{"compound": "orthorhombic BaCu2SnS4", "space_group": "Ama2", "experiment": "BaCu2SnS4 (trigonal, P31): band gap = 1.96 eV", "method": "HSE06", "calculated bandgap [eV]": 2.08}
{"compound": "tetragonal NaBiS2", "space_group": "I4_1/amd", "experiment": "NaBiS2 (alloy, Fm-3m): band gap = 1.4 eV (nanostructure, optical absorption)", "method": "r²SCAN", "calculated bandgap [eV]": 1.04}
{"compound": "CsSe3S3", "space_group": "C2/c", "method": "HSE06", "calculated bandgap [eV]": 2.10}
{"compound": "monoclinic Li2PbO3", "space_group": "C2/c", "method": "r²SCAN", "calculated bandgap [eV]": 1.59}